Computed values

compound, symmetry, case, method, remark, result, experimental value
tetragonal MnRe₃Ga₄Si₄, "I4mm, no. 107", -, SOGGA11, -, formation energy referenced to the P4/nmm phases of ReGaSi and MnGaSi 8.974 meV per atom, -
monoclinic Be₄Te₃S, "Pm, no. 6", -, HSE06+D3, -, ω_max(Γ) of the simulation cell 586.7 1/cm; formation energy referenced to the R3̄m phases of BeTe and BeS 45.55 meV per atom, -
Ag2PbCl4, C2/m, -, GFN1-xTB (tight binding), -, cell volume per atom 26.1 A^3/atom, -
anticotunnite dilithium sulfide, -, -, PBEsol, without LO-TO splitting, highest-frequency Γ mode without LO–TO splitting 471 1/cm, "Li2S (Fm-3m): highest zone-centre phonon 373 cm⁻¹ (powder, Raman spectroscopy)"
trigonal In₃Al₃P₂As₄, "P3m1, no. 156", -, HSE06, -, bulk modulus B 70 GPa, -
Ti4AuC2Sb, P-6m2, -, PET-OMat-S (machine-learned potential), -, C44 59.16 GPa; polycrystalline Poisson's ratio ν (Hill average) 0.302; polycrystalline longitudinal sound velocity 5.443 km/s; v_t (polycrystal) 2.897 km/s; θ_D^el 394.4 K, -
trigonal Hf₂Mo₃VC₆, "P3m1, no. 156", -, PET-OMAD-S (machine-learned potential), without LO-TO splitting, highest-frequency Γ mode without LO–TO splitting 694 1/cm, -
B19 VPt, "Pmma, no. 51", "+1.6% uniaxial strain along [010], other dimensions held", PBEsol, -, calculated bandgap 0.00 eV, -
tetragonal zinc indium telluride, "I4̄, no. 82", -, PBEsol, -, bulk modulus B 29 GPa, -
tetragonal Y₄Au₃Li, "P4/mmm, no. 123", -, LDA+SOC, -, electronic density of states near the Fermi level (within about 0.2 eV) 0.697 states/eV per atom, -
trigonal EuMn₂Bi₂, "P3̄m1, no. 164", -, HSE12s, not the ground state, cell volume per atom 31.5 A^3/atom, -
rhombohedral TlAsTe₂, "R3m, no. 160", -, HSE06, -, calculated bandgap 0.72 eV, TlAsTe2 (amorphous): optical gap 0.62 eV (300 K)
K6PbGeSe6, Cm, -, r2SCAN, -, ω_max(Γ) of the simulation cell 292.4 1/cm; formation energy referenced to the C2/m phases of K₃GeSe₃ and K₃PbSe₃ -3.342 meV per atom, -
Ba3Sc4O9, R-3m, on the lattice of Ba3Lu4O9, r2SCAN, without LO-TO splitting, highest-frequency Γ mode without LO–TO splitting 619 1/cm, -
hexagonal MnGa₂Sn₆, "P6̄2m, no. 189", -, PBEsol, not the ground state, net magnetization 0.25 μ_B/atom, -
Y2HfO5, Cmcm, -, PBEsol, -, cell volume per atom 15.3 A^3/atom, -
ScZrRuZn, F-43m, -, HSE06, doubtful, average electron speed at the Fermi level 3.958 10⁵ m/s, -
orthorhombic Ba₂Zn₄Al₂SiGe, "Amm2, no. 38", -, r2SCAN, -, electronic density of states near the Fermi level (within about 0.4 eV) 0.316 states/eV per atom; ω_max(Γ) of the simulation cell 320.9 1/cm; formation energy referenced to the I4mm phases of BaZn₂AlGe and BaZn₂AlSi -1.271 meV per atom, -
trigonal AgAu₂Cu₉, "P3̄m1, no. 164", -, PBEsol, -, electronic density of states near the Fermi level (within about 0.4 eV) 0.269 states/eV per atom; Voigt–Reuss–Hill shear modulus 54.73 GPa; E_Hill 147.8 GPa; C11 253.1 GPa; C12 125.3 GPa; C13 114.2 GPa, -
AlB2-type hafnium diboride, -, -, r2SCAN, -, cell volume per atom 9.9 A^3/atom, volume 9.90 Å³/atom (diffraction)
trigonal AlHfNbO₆, "P3̄1c, no. 163", -, r2SCAN, -, lowest zone-center optical phonon frequency (negative if imaginary) -46.18 1/cm; mean high-frequency relative permittivity 4.763; directionally averaged long-wavelength refractive index 2.182; optical anisotropy Δn (n_e − n_o) -0.308, -
YSc4InN6, P-3m1, -, PBEsol, doubtful, static ε_r 57.6, -
tetragonal aluminum orthophosphate, "I4̄, no. 82", -, r2SCAN+rVV10, -, cell volume per atom 14.8 A^3/atom, volume 12.94 Å³/atom (diffraction)
cubic Nb₃Rh, "Pm3̄n, no. 223", +1.5% biaxial strain in the (001) plane, HSE12+SOC, -, electronic density of states near the Fermi level (within about 0.2 eV) 0.336 states/eV per atom; strain energy per atom 11.17 meV per atom; mean in-plane stress (negative in compression) 6.915 GPa, -